{"formula": "AlB2-type NbB2", "sg": "P6/mmm", "xc": "r²SCAN", "remark": "without LO-TO splitting", "maximum zone-center phonon frequency (no LO-TO splitting) [cm^-1]": 796}
{"formula": "strontium gallium tin hydride SrGaSnH", "sg": "P3m1", "case": "biaxial ε_∥ = -0.8%, (0001) plane", "xc": "GGA-PBEsol", "remark": "without LO-TO splitting", "maximum zone-center phonon frequency (no LO-TO splitting) [cm^-1]": 1190}
{"formula": "wurtzite SiC", "case": "pressurized to 3 GPa", "xc": "PET-MAD-S 1.6+D3(BJ) (machine-learned potential)", "remark": "without LO-TO splitting", "maximum zone-center phonon frequency (no LO-TO splitting) [cm^-1]": 847, "expt.": "SiC (3-layer polytype, F-43m) at ambient pressure: highest zone-centre phonon = 795 cm⁻¹ (Raman)"}
{"formula": "calcium zinc phosphide CaZn2P2", "sg": "P-3m1", "xc": "GGA-PBEsol", "remark": "without LO-TO splitting", "maximum zone-center phonon frequency (no LO-TO splitting) [cm^-1]": 299}
{"formula": "rock-salt RbH", "sg": "Fm-3m", "xc": "GGA-PBE", "remark": "without LO-TO splitting", "maximum zone-center phonon frequency (no LO-TO splitting) [cm^-1]": 396}
{"formula": "Pt2Si", "sg": "I4/mmm", "case": "-3% biaxial strain in the (001) plane", "xc": "revPBE", "remark": "without LO-TO splitting", "maximum zone-center phonon frequency (no LO-TO splitting) [cm^-1]": 338}
{"formula": "zinc-blende GaP", "xc": "PET-OMAD-S (machine-learned potential)", "remark": "without LO-TO splitting", "maximum zone-center phonon frequency (no LO-TO splitting) [cm^-1]": 348, "expt.": "highest zone-centre phonon = 365 cm⁻¹ (zincblende, quoted experimental phonon frequency)"}
{"formula": "alpha-AlF3", "case": "pressurized to 10 GPa", "xc": "PET-MAD-S 1.6+D3(BJ) (machine-learned potential)", "remark": "without LO-TO splitting", "maximum zone-center phonon frequency (no LO-TO splitting) [cm^-1]": 711}
{"formula": "rubidium scandium sulfide RbScS2", "sg": "R-3m", "xc": "PET-OMAD-S (machine-learned potential)", "remark": "without LO-TO splitting", "maximum zone-center phonon frequency (no LO-TO splitting) [cm^-1]": 329}
{"formula": "ordered In0.5Ga0.5N", "sg": "I-42d", "xc": "PET-OMAD-S (machine-learned potential)", "remark": "without LO-TO splitting", "maximum zone-center phonon frequency (no LO-TO splitting) [cm^-1]": 625}
{"formula": "Ga3NAs2", "sg": "I-4m2", "xc": "GGA-PBEsol", "remark": "without LO-TO splitting", "maximum zone-center phonon frequency (no LO-TO splitting) [cm^-1]": 435}
{"formula": "fluorite-type AuIn2", "xc": "r²SCAN", "remark": "without LO-TO splitting", "maximum zone-center phonon frequency (no LO-TO splitting) [cm^-1]": 118}
{"formula": "TiSiC2", "sg": "P-4m2", "xc": "PET-MAD-S 1.6 (machine-learned potential)", "remark": "without LO-TO splitting", "maximum zone-center phonon frequency (no LO-TO splitting) [cm^-1]": 747}
{"formula": "intermetallic AgCuSn2", "sg": "P-3m1", "xc": "MACE-MPA-0 (machine-learned potential)", "remark": "without LO-TO splitting", "maximum zone-center phonon frequency (no LO-TO splitting) [cm^-1]": 164}
{"formula": "intermetallic CoAl5", "sg": "P2/m", "xc": "EAM (force field)", "remark": "without LO-TO splitting", "maximum zone-center phonon frequency (no LO-TO splitting) [cm^-1]": 317}
{"formula": "intermetallic NiAl", "sg": "P4/mmm", "case": "lattice parameters set to TiAl values", "xc": "EAM (force field)", "remark": "without LO-TO splitting", "maximum zone-center phonon frequency (no LO-TO splitting) [cm^-1]": 162}
{"formula": "titanium tungsten carbide TiWC", "sg": "P3m1", "xc": "r²SCAN", "remark": "without LO-TO splitting", "maximum zone-center phonon frequency (no LO-TO splitting) [cm^-1]": 677}
{"formula": "half-Heusler TiNiGe", "xc": "GGA-PBE", "remark": "without LO-TO splitting", "maximum zone-center phonon frequency (no LO-TO splitting) [cm^-1]": 275}
{"formula": "Pt2CuAl", "sg": "P4/mmm", "xc": "GGA-PBEsol", "remark": "without LO-TO splitting", "maximum zone-center phonon frequency (no LO-TO splitting) [cm^-1]": 264}
{"formula": "MgGeN2", "sg": "R-3m", "xc": "PET-MAD-S 1.6+D3(BJ) (machine-learned potential)", "remark": "without LO-TO splitting", "maximum zone-center phonon frequency (no LO-TO splitting) [cm^-1]": 744}
{"formula": "Mg3Sb2", "sg": "P-3m1", "case": "-1.5% uniaxial strain along [11-20], other dimensions held", "xc": "GGA-PBEsol", "remark": "without LO-TO splitting", "maximum zone-center phonon frequency (no LO-TO splitting) [cm^-1]": 250}
{"formula": "B1 KI", "xc": "DFT-LDA", "remark": "without LO-TO splitting", "maximum zone-center phonon frequency (no LO-TO splitting) [cm^-1]": 116, "expt.": "KI (Fm-3m): highest zone-centre phonon = 101 cm⁻¹ (film, far-infrared transmission)"}
{"formula": "intermetallic AgCuIn2", "sg": "P-3m1", "xc": "GGA-PBEsol", "remark": "without LO-TO splitting", "maximum zone-center phonon frequency (no LO-TO splitting) [cm^-1]": 203}
{"formula": "intermetallic AgCuAl2", "sg": "P3m1", "xc": "r²SCAN", "remark": "without LO-TO splitting", "maximum zone-center phonon frequency (no LO-TO splitting) [cm^-1]": 342}